Computed values

Crystal & experiment & Method & Lattice constant a [Å] & Lattice constant c [Å] \\
\hline
delafossite CoPdO2 & a = 2.83, c = 17.73 Å (3R delafossite, 300 K) & PBE0 & 2.829 & 17.608 \\